{"formula": "Sb3GaSe4Te2", "case": "isolated sheet, under an in-plane biaxial strain of -0.5%", "xc": "GGA-PBE", "energy relative to the unstrained cell [meV/atom]": 0.191, "mean in-plane stress, positive in tension [N/m]": -0.241}
{"formula": "Cr3AlN", "sg": "Pm-3m, #221", "case": "same cell size and shape as Cr3GaN", "xc": "MACE-MPA-0 (machine-learned potential)", "bulk modulus [GPa]": 236}
{"formula": "MoRe2O9", "sg": "P4/mmm, #123", "xc": "GGA-PBEsol", "density [g/cm³]": 6.307, "mean distance to the nearest neighbour [Å]": 1.877, "lattice constant a [Å]": 3.772, "lattice constant c [Å]": 11.33, "mean distance from the Mo site to its 6 nearest neighbours [Å]": 1.897}
{"formula": "palladium silicide", "sg": "P63/mmc, #194", "case": "same cell size and shape as Ni2Si", "xc": "vdW-DF-cx", "density of states within about 0.2 eV of the Fermi level [states/eV per atom]": 0.315}
{"formula": "cubic zirconium dioxide", "xc": "HSE", "calculated band gap [eV]": 5.07, "measured": "band gap = 5.8 eV (cubic fluorite, indirect)"}
{"formula": "SnGe2N4", "sg": "Imma, #74", "case": "ε_biax = +1.5% in the (001) plane", "xc": "GGA-PBE", "longest distance from Sn to its first shell of neighbours [Å]": 2.168, "strain normal to the (001) plane [%]": -1.216}
{"formula": "VTiCN", "sg": "P4/mmm, #123", "case": "-2% uniaxial deformation along [001]", "xc": "GGA-PBE", "density of states within about 0.2 eV of the Fermi level [states/eV per atom]": 0.521, "mean Fermi velocity [10⁵ m/s]": 5.007}
{"formula": "delafossite copper indium oxide", "xc": "GGA-PBE", "volume [Å³ per atom]": 14.4, "measured": "volume = 13.60 Å³/atom (diffraction)"}